orthorhombic MnPtTe2 (space group Pmma) was studied in DFT-PBE, where its magnetization M equals 0.78 μB per atom.
monoclinic BaCoCrF7 (space group C2/c) was studied in DFT-r2SCAN, where its magnetization M equals 0.00 μB per atom.
monoclinic VPtTe4 (space group P2/m) (ε_biax = -2.4% in the (001) plane) was studied in DFT-PBEsol, where its magnetization M equals 0.27 μB per atom.
monoclinic FeCl2 (space group C2/m) (ε_biax = +1.5% in the (001) plane) was studied in DFT-PBEsol (remark: not the ground state), where its magnetization M equals 0.00 μB per atom. Experimentally, unstrained FeCl2 (R-3m) has a saturation moment per atom of 1.467 μB (single crystal, in a saturating field, 4.2 K, saturation magnetisation above the metamagnetic transition).
trigonal Fe3Mn6GeSi2 (space group P-3m1) was studied in AM05, where its magnetization M equals 0.54 μB per atom.
MoO2 (space group Fm-3m) was studied in r2SCAN+D3(BJ), where its magnetization M equals 0.67 μB per atom.
YFe2 (space group P63/mmc) (+0.75% biaxial strain in the (0001) plane) was studied in DFT-PBEsol, where its magnetization M equals 0.95 μB per atom. When unstrained YFe2 (Fd-3m) is measured, the saturation moment per atom is 0.97 μB.
Within AM05, orthorhombic VSnO4 (space group Cmmm) (applied [100]–[001] shear of +3.6%) is found to have a magnetization M of 0.17 μB per atom.
orthorhombic FeCoNi (space group Imm2) (+0.5% axial strain in the [010] direction) was studied in DFT-PBEsol, where its magnetization M equals 1.59 μB per atom. As measured, unstrained Fe0.3333Co0.3333Ni0.3333 (alloy, Fm-3m) has a saturation moment per atom of 1.7 μB (5 K, SQUID magnetometry).
Within DFT-PBE, orthorhombic FePtPdNi (space group Pmm2) is found to have a magnetization M of 1.15 μB per atom.
monoclinic CuIn2Al3O8 (space group Cm) (ε_biax = +0.8% in the (001) plane) was studied in DFT (LDA), where its magnetization M equals 0.01 μB per atom.
Within DFT-PBE, orthorhombic MnSiP (space group Cmce) is found to have a magnetization M of 0.00 μB per atom.
Within AM05, orthorhombic RuAg (space group Cmmm) (at 3 gigapascals) (remark: doubtful) is found to have a magnetization M of 0.00 μB per atom.
Within SCAN, rhombohedral BiFeO3 (space group R3c) (ε_biax = -4.5% in the (0001) plane) (remark: not the ground state) is found to have a magnetization M of 0.92 μB per atom. Experiment gives BiFeO3 (perovskite) a saturation moment per atom of 0.01 μB (in a saturating field, 5 K, weak ferromagnetism of canted antiferromagnet, epitaxial film, SQUID magnetometry).
Within PBE+D3(BJ), WReSe4 (space group P-6m2) is found to have a magnetization M of 0.02 μB per atom.
Within PBE+U, hexagonal CsRb2Cr2F9 (space group P63/mmc) is found to have a magnetization M of 0.00 μB per atom.
Within LAK, anti-ThCr2Si2-type Gd2BiO2 is found to have a magnetization M of 2.80 μB per atom.
tetragonal PbVO3 (ε_biax = +1.5% in the (001) plane) was studied in DFT-PBEsol, where its magnetization M equals 0.00 μB per atom.
Co3Fe (space group C2/m) (-1.2% biaxial strain in the (001) plane) was studied in DFT-PBEsol, where its magnetization M equals 1.79 μB per atom.
monoclinic MnFe2CoPt2 (space group P2/m) was studied in DFT-PBEsol, where its magnetization M equals 1.96 μB per atom.
Within PBE+U, hexagonal Rb3KMn2O6 (space group P63/mcm) is found to have a magnetization M of 0.50 μB per atom.
Within DFT (LDA), Mn2ZnCoGe2 (space group P-6m2) is found to have a magnetization M of 0.84 μB per atom.
Within PBE+D3(BJ), monoclinic CrF2 (space group P21/c) ((100) plane strained biaxially by +2.4%, remaining dimensions unchanged) is found to have a magnetization M of 1.33 μB per atom.
K3Re2OBr10 (space group I4/mmm) was studied in LAK, where its magnetization M equals 0.19 μB per atom.
Within PBE+U, CsMn4O8 (space group I4/m) is found to have a magnetization M of 1.00 μB per atom.
Within PBE+U, orthorhombic RbMnZrF7 (space group Cmcm) is found to have a magnetization M of 0.50 μB per atom.
monoclinic Mn5SbO12 (space group C2/m) (ε_biax = +3.6% in the (001) plane) was studied in PBE+D3(BJ), where its magnetization M equals 0.78 μB per atom.
orthorhombic Y3Rh2CoGa8 (space group Immm) was studied in DFT-PBE, where its magnetization M equals 0.04 μB per atom.
A 2D sheet of VBr3 (biaxially strained in plane by +0.5%) was studied in LAK, where its magnetization M equals 0.50 μB per atom.
Within vdW-DF, tetragonal TiNbO4 (space group I-4m2) (ε_biax = +1.2% in the (001) plane) is found to have a magnetization M of 0.11 μB per atom.
C14 HfFe2 (space group P63/mmc) (lattice parameters set to TiFe2 values) was studied in SCAN, where its magnetization M equals 1.10 μB per atom. In the lab, unstrained HfFe2 (Fd-3m) shows a saturation moment per atom of 1.12 μB (4.2 K, saturation magnetization).
Within DFT-PBEsol, orthorhombic MnFePtNi9 (space group Amm2) (+1.5% axial strain in the [100] direction) is found to have a magnetization M of 1.00 μB per atom.